PBEsol+DMFT predicts that the (100) surface of Pd4AgSn intermetallic (space group No. 12) (4.2 Å thick) has a maximum long-time d-shell magnetic moment in the paramagnetic phase of 0.020 μB, a largest instantaneous d-shell magnetic moment of 0.599 μB and a quasiparticle mass enhancement of 1.027. DFT (PBEsol) predicts that Ta2CrMn8Al (space group P3m1) has a D(E) averaged from about 0.4 eV below to about 0.4 eV above EF of 1.210 states/eV per atom, a spin polarization P close to the Fermi level of -0.85 % and a largest on-site spin moment of 0.564 μB. PBEsol+DMFT gives a neutral niobium vacancy (V(Nb)) (next to 4 C and 2 N) in Hf4Nb2C3N3 (space group No. 10) (24-atom simulation cell) a maximum long-time d-shell magnetic moment in the paramagnetic phase of 0.094 μB and a largest instantaneous d-shell magnetic moment of 1.635 μB. r2SCAN meta-GGA predicts that γ′-Ni3Al (space group Pm-3m) has an elastic modulus C44 of 153.8 GPa, a largest on-site spin moment of 0.344 μB, a Poisson's ratio (Hill) of 0.284, a longitudinal wave velocity of the polycrystalline aggregate of 6.636 km s⁻¹, a polycrystalline shear wave velocity of 3.643 km s⁻¹ and a Debye temperature from elastic wave velocities of 544.3 K. When it is measured, the C44 is 125.8 GPa (cubic L12, single crystal), the ordered moment is 0.075 μB (cubic Cu3Au type (L1_2), for Ni, magnetisation), the Poisson's ratio is 0.305 (cubic L12, ceramic, 300 K) and the Debye temperature is 438 K (from elastic constants, Leibfried method). r2SCAN+D3(BJ)-ATM gives the (101) surface of Au2In intermetallic (space group No. 140) (13.6 Å thick) (remark: doubtful) a D(E) averaged from about 0.2 eV below to about 0.2 eV above EF of 0.305 states/eV per atom. HSE06 hybrid DFT predicts that K3H2Cl (space group No. 164) has a computed bandgap energy of 4.76 eV. r2SCAN meta-GGA gives Ta5MoN6 (space group P-6) a D(E) averaged from about 0.4 eV below to about 0.4 eV above EF of 0.282 states/eV per atom. DFT-LDA gives a neutral C interstitial in AgIn4 (space group I4/mmm) (25-atom cell, Ag-rich) (remark: doubtful: it includes the strain energy of another functional's geometry) a ΔEf of 3.08 eV. DFT (PBEsol) predicts that niobium on the scandium site (Nb(Sc)) (next to 4 Ga, 3 Pd and 1 Rh) in Sc4RhPdGa2 intermetallic (space group No. 166) (substituted fraction x = 1/16) has a D(E) averaged from about 0.4 eV below to about 0.4 eV above EF of 0.648 states/eV per atom. DFT (PBEsol) gives Ti3Ir2NiGaSi2 (space group No. 38) a D(E) averaged from about 0.4 eV below to about 0.4 eV above EF of 0.616 states/eV per atom, a GH of 90.81 GPa, a Hill Young's modulus EH of 237.4 GPa, a maximum phonon frequency at Γ (simulation cell) of 377.5 cm⁻¹, a mixing enthalpy with respect to P-62m Ti3Ir2NiGa3 and P-62m Ti3Ir2NiSi3 of -13.73 meV/atom and a Poisson's ratio (Hill) of 0.307. HSE06 hybrid DFT predicts that In5GaAs2Sb4 (space group No. 5) (remark: doubtful: it includes the strain energy of another functional's geometry) has a ΔHf of -0.25 eV per atom. PET-OMat-S+D3(BJ) (machine-learned potential) gives a neutral cesium vacancy (V(Cs)) in cesium hydride (space group No. 187) (in the cesium-rich limit, using a cell of 36 atoms) a ΔEf of 1.69 eV. HSE06 hybrid DFT predicts that the (010) surface of Ca3Ga2Ge2 (space group Immm) (8.9 Å film) (remark: doubtful: it includes the strain energy of another functional's geometry) has a γ_surf of 0.98 J/m2. r2SCAN meta-GGA predicts that zirconium tungsten nitride (ZrWN2) (space group No. 187) has a unit-cell parameter a of 3.654 angstrom and a c of 4.414 angstrom. DFT-LDA predicts that Fe substituting for Ir in Ca5Ir3O12 (space group P-62m) (1 in 6) (remark: doubtful: it includes the strain energy of another functional's geometry) has an energy of substitution of -0.39 eV. BEEF-vdW predicts that Mg3Y3PtAgAl (space group No. 174) has a D(E) averaged from about 0.4 eV below to about 0.4 eV above EF of 0.705 states/eV per atom.